Calculated properties

* Ti6C3O4 (space group C2/m): r²SCAN+rVV10 cell volume per atom 10.2 Å³ per atom
* NaIO3 (space group Pnma): r2SCAN cell volume per atom 14.8 Å³ per atom; vs experiment: volume 14.94 Å³/atom (diffraction)
* Li3PdH4 (space group Pm-3m, No. 221): r2SCAN cell volume per atom 7.6 Å³ per atom
* GeAsSe (space group Pnna, No. 52): r²SCAN+rVV10 cell volume per atom 25.7 Å³ per atom; vs experiment: volume 24.94 Å³/atom (diffraction)
* Pd6SiTe2 (space group P-62m): PBE cell volume per atom 17.5 Å³ per atom
* Rb2AgBiBr6 (space group I4/m, No. 87): r²SCAN+rVV10 cell volume per atom 33.9 Å³ per atom
* CdCrSe2 (space group I212121, No. 24): r2SCAN cell volume per atom 25.0 Å³ per atom
* SrRuH8 (space group Pmmn, No. 59): r²SCAN+rVV10 cell volume per atom 8.9 Å³ per atom
* Li3CuGeS4 (space group P-42m): rev-vdW-DF2 cell volume per atom 17.7 Å³ per atom
* RbAg2PO4 (space group I-42m, No. 121): r2SCAN cell volume per atom 14.9 Å³ per atom
* Sr10Al2ClF25 (space group Fd-3m, No. 227): r2SCAN cell volume per atom 14.5 Å³ per atom; vs experiment: volume 14.57 Å³/atom (diffraction)
* NbNiP2 (space group Pnma, No. 62): r2SCAN cell volume per atom 14.1 Å³ per atom; vs experiment: volume 13.78 Å³/atom (diffraction)
* potassium hexahydridoplatinate(IV) (space group Fm-3m, No. 225): r²SCANh cell volume per atom 14.8 Å³ per atom
* calcium thiocyanate (space group Immm, No. 71): r2SCAN cell volume per atom 19.0 Å³ per atom; vs experiment: Ca(SCN)2 (C2/c): volume 17.37 Å³/atom (diffraction)
* Li3MnBr5 (space group P1): r²SCAN+U cell volume per atom 27.9 Å³ per atom
* CaSn2 (space group P63mc, No. 186): r2SCAN cell volume per atom 30.9 Å³ per atom
* anhydrous sodium alum (space group P1, No. 1), without spin polarization: r2SCAN cell volume per atom 11.8 Å³ per atom
* Li4WO5 (space group Cm, No. 8): r²SCAN+U cell volume per atom 8.7 Å³ per atom
* chalcopyrite copper aluminum selenide (space group I-42d, No. 122): r2SCAN cell volume per atom 21.6 Å³ per atom; vs experiment: volume 21.54 Å³/atom (diffraction)
* AuSbI3Br (space group P1, No. 1): r2SCAN cell volume per atom 41.0 Å³ per atom
* LiPd2Cu (space group Fm-3m): r2SCAN cell volume per atom 13.1 Å³ per atom
* Mg3NiPt2Sn3 (space group I-4m2, No. 119): r2SCAN cell volume per atom 20.1 Å³ per atom
* Na4WO5 (space group I4): r2SCAN cell volume per atom 12.4 Å³ per atom
* RhAsO4 (space group Cmcm, No. 63): r2SCAN cell volume per atom 11.4 Å³ per atom